Computed values

Q: What does DFT-PBEsol give for rhombohedral SnLi8O6 in No. 148 (biaxially strained by -1% in the (10-10) plane)?
A: The strain-induced change in total energy is 1.385 meV per atom and the direction-averaged in-plane stress σ_ip (positive for tension) is -2.073 GPa.

Q: What does vdW-DF-cx give for orthorhombic VHfAsP in No. 44 (remark: doubtful: it includes the strain energy of another functional's geometry)?
A: The formation energy from the elements is -0.77 eV per atom.

Task: estimate the MACE-MPA-0 (machine-learned potential) result for monoclinic ZrCu in No. 8.
Answer: mean atomic volume 17.8 Å³/atom

Task: estimate the DFT-PBEsol result for CrCoCuGa in P4mm (at 12 GPa).
Answer: magnetic moment per atom 0.00 μB per atom

Task: estimate the MACE-MPA-0 (machine-learned potential) result for rhombohedral AlScO3 in No. 155.
Answer: Hill shear modulus 97.54 GPa, Hill-averaged Young's modulus 249.9 GPa, elastic stiffness constant C11 350.8 GPa, elastic stiffness constant C12 144.8 GPa, elastic stiffness constant C13 108.7 GPa and elastic stiffness constant C33 297.8 GPa
When AlScO3 (perovskite, Pnma) is measured, the shear modulus is 140 GPa (isotropic aggregate).

Q: What does PBE+U give for monoclinic Fe5Gd2B2C2 in No. 12?
A: The largest on-site spin moment is 7.030 μB.

Q: What does PW91 give for Mg3NAs in Pnma?
A: The hole effective mass (harmonic mean over directions) is 0.219 m_0.

Q: What does HSE06@PBE give for MgZn7S8 in P3m1 (+1% biaxial strain in the (0001) plane)?
A: The theoretical band gap is 3.26 eV.

Task: estimate the vdW-DF-cx result for an atomically thin sheet of ScSbSeTe2.
Answer: average two-dimensional elastic modulus E_2D 66.20 N/m

Q: What does PET-OMAD-S (machine-learned potential) give for cubic Ru4LaP12 in No. 204 (biaxially strained by -1.6% in the (111) plane)?
A: The strain-induced change in total energy is 8.321 meV per atom and the direction-averaged in-plane stress σ_ip (positive for tension) is -5.665 GPa.

Task: estimate the PBE+U result for Na3Mn6O13 in C2/m.
Answer: formation energy from the elements -1.82 eV per atom

Task: estimate the DFT-r2SCAN result for an atomically thin sheet of NbSSe (biaxial strain ε_∥ = -3%).
Answer: D(E) averaged from about 0.2 eV below to about 0.2 eV above E_F 0.838 states/eV per atom

Task: estimate the PET-MAD-S 1.6 (machine-learned potential) result for InB3Sb4 in P-43m.
Answer: mean atomic volume 21.9 Å³/atom

Q: What does DFT-PBE give for rhombohedral AsAlO3 in No. 160 (under an applied pressure of 6 GPa)?
A: The mean atomic volume is 11.1 Å³/atom.

Q: What does rigid-ion Morse (force field) give for orthorhombic ordered Mg0.5Zn0.5O in No. 26 (under uniaxial strain of +3% in the [100] direction, other dimensions fixed)?
A: The min. optical phonon freq. at Γ (imag. as negative) is 105.0 cm-1.

Task: estimate the PBE+D3(BJ) result for orthorhombic AgSbPCl in No. 38.
Answer: mean atomic volume 21.3 Å³/atom

Task: estimate the DFT (LDA) result for rhombohedral Hf3Si4C3Ge4 in No. 160.
Answer: D(E) averaged from about 0.4 eV below to about 0.4 eV above E_F 0.425 states/eV per atom

Task: estimate the PBE+D4 result for InGaSeTe in R3m (remark: without LO-TO splitting).
Answer: top zone-centre optical mode 259 cm-1

Task: estimate the DFT-PBEsol result for monoclinic ordered Sc0.875Al0.125N in No. 12 (-2.4% axial strain in the [100] direction).
Answer: strain-induced change in total energy 7.740 meV per atom and σ_uniaxial (tensile > 0) -9.642 GPa

Task: estimate the DFT-PBE result for wurtzite AlN in No. 186 (+3% (0001) biaxial strain, out-of-plane dimension fixed).
Answer: theoretical band gap 3.82 eV
In experiments on unstrained AlN (wurtzite, P63mc), the band gap is 6.1 eV (0 K).

Task: estimate the DFT-PBE result for trigonal AgKBr2 in No. 164.
Answer: hole effective mass (harmonic mean over directions) 1.169 m_0, elastic stiffness constant C11 32.51 GPa, elastic stiffness constant C12 19.37 GPa, elastic stiffness constant C13 16.06 GPa and elastic stiffness constant C33 41.56 GPa

Q: What does DFT-PBE give for ZB GaAs?
A: The mean atomic volume is 23.8 Å³/atom.
Experimentally, it has a volume of 22.59 Å³/atom (diffraction).

Q: What does PET-OMat-S (machine-learned potential) give for monoclinic ordered PtNiSi0.5Ge1.5 in No. 6?
A: The formation energy from the elements is -0.41 eV per atom.

Task: estimate the Vashishta (force field) result for SiO2 in Ama2 (-1% biaxial strain in the (100) plane).
Answer: mean atomic volume 14.4 Å³/atom
Experiment gives unstrained SiO2 (P3221) a volume of 12.55 Å³/atom (diffraction).